DFT results

At the GGA-PBEsol level, Tl2TaCl2Br4 (C2/m) shows a V/N of 28.6 Å^3/atom.
At the SevenNet-0 (machine-learned potential) level, alpha-sodium antimony disulfide (starting from the C2/c structure) shows a V/N of 25.1 Å^3/atom. In experiments on NaSbS2 (P-1), the volume is 23.95 Å³/atom (diffraction).